Simulation summary

crystal  symmetry  system  method  remark  result  experiment
Ba2MgCu3As4  P-4m2  neutral As vacancy (site 3 of 3), 30-atom cell  r2SCAN  -  mean outward displacement of first-shell atoms from the defect site 0.059 Å; max. displacement of host atoms 0.334 Å  -
chalcopyrite silver indium ditelluride  -  -  HSE06  -  computed widest band gap in the vicinity of the Fermi level 1.013 eV; computed occupied-unoccupied gap 1.013 eV  band gap 0.96 eV (chalcopyrite)
O1 Zr3  -  thin (11-20)-oriented layer, ≈11-Å-thick layer  r2SCAN  -  near-Fermi-level density of states (DOS, window half-width ≈ 0.2 eV) 0.750 states/eV per atom  -
tetragonal Ir1 Ru1  I41/amd  (110)-oriented surface, 5.4 Å thick film  MS-PBEl  -  near-Fermi-level density of states (DOS, window half-width ≈ 0.2 eV) 1.160 states/eV per atom  -
tetragonal Ag1 Cu2 Ni1  P4/mmm  neutral Ni on the Cu site, 32-site supercell, all Δμ = 0 relative to the elemental phases  HSE06  doubtful: it includes the strain energy of another functional's geometry  energy of formation 0.54 eV  -
triclinic Nb5 S2  P-1  neutral S vacancy defect, 28-site supercell  r2SCAN  -  near-Fermi-level density of states (DOS, window half-width ≈ 0.4 eV) 0.671 states/eV per atom  -
tetragonal Co1 Ru1 Y2  P4/mmm  Ni substitutional on Co, 1-in-8 replacement  r2SCAN  doubtful: two programs disagree under PBEsol  highest spin magnetic moment among all atomic sites 1.440 μ_B  -
monoclinic Hf1 Nb1 Ni1 Si2  C2/m  (010)-oriented surface, 3.8 Å thick film  MACE-MPA-0 (machine-learned potential)  -  surface energy 2.22 J/m2  -
Ni5Ge  Cmmm  (010) surface, 10.4 Å film  r2SCAN  -  electron work function 4.90 eV  -
trigonal barium silicide  P-3m1  W substitutional on Ba, 1-in-9 replacement  HSE06  -  near-Fermi-level density of states (DOS, window half-width ≈ 0.4 eV) 0.357 states/eV per atom  -
cubic Hf1 Mg1 Zn2  Fm-3m  -  PBEsol  -  lowest zone-center optical phonon frequency (negative if imaginary) 144.6 cm-1  -
cubic Fe3 Sn1  Pm-3m  (111)-oriented surface, 8.6 Å thick film  LDA  -  near-Fermi-level density of states (DOS, window half-width ≈ 0.2 eV) 0.730 states/eV per atom; electron spin polarization in an energy window around E_F -40.67 %; highest spin magnetic moment among all atomic sites 2.306 μ_B  -
WC-type ZrSe  -  neutral O at an interstitial site, 54-atom simulation cell, Se-rich chemical potentials  MACE-MPA-0 (machine-learned potential)  -  energy of formation -3.05 eV  -
cubic La3 O1 Sc1  Pm-3m  neutral La vacancy defect, 35-site supercell, all Δμ = 0 relative to the elemental phases  r2SCAN+SOC  doubtful: it includes the strain energy of another functional's geometry  energy of formation 2.28 eV  -
cubic Hf1 Ir1 Sn1  F-43m  (110)-oriented surface, 8.9 Å thick film  PBEsol  -  computed band gap 0.00 eV  -
Hf2S3Se  Pm  neutral Hf interstitial, 24-atom cell  HSE06+D3(BJ)  -  computed widest band gap in the vicinity of the Fermi level 1.002 eV; computed occupied-unoccupied gap 0.000 eV  -
triclinic selenium disulphide  P1  I substitutional on S (site 1 of 4), dopant: I, 12.5%  r2SCAN+D3(BJ)  doubtful: the cells may differ in a second way, such as a distortion that only some of them made, so their differences needn't come from the stated change  mean distance between the dopant and its 2 nearest neighbours 2.840 Å  -
tetragonal Mg1 Nb2 Rh3  P4/mmm  (110)-oriented surface, 8.2 Å thick film  PBEsol  -  computed band gap 0.00 eV  -
monoclinic ordered Sn0.4375Si0.0625Ge0.5  Cm  neutral Ge vacancy defect (site 8 of 8), 48-site supercell, all Δμ = 0 relative to the elemental phases  r2SCAN  doubtful: a label or description may not fit the structure that was computed  energy of formation 0.37 eV  -
rhombohedral N2 Sc1 Zr1  R-3m  (11-20)-oriented surface, 9.6 Å thick film  PET-OMAD-S (machine-learned potential)  -  surface energy 3.00 J/m2  -
CuCNS  P63mc  Rh substituting for Cu, 12.5% Rh  HSE06  doubtful: a missing or small moment may come from starting with too little spin, or none  computed widest band gap in the vicinity of the Fermi level 2.021 eV; computed occupied-unoccupied gap 0.000 eV  undoped CuCNS (P63mc): band gap 3.6 eV
tetragonal Ge2 Ir1 Mg1 Sr1  I-4m2  Si substitutional on Ge, 1-in-10 replacement  r2SCAN  -  cell parameter a 4.234 Å; c lattice constant 11.21 Å; mean distance between the dopant and its 5 nearest neighbours 2.522 Å; atomic volume change ΔΩ/Ω_0 -0.523 %  -
monoclinic ordered MgGeSb1.5As0.5  C2  -  PBEsol  -  average electron effective mass 0.04 m₀  -
ZrMoN2  P31m  -  HSE06  -  computed widest band gap in the vicinity of the Fermi level 0.334 eV; computed occupied-unoccupied gap 0.334 eV  -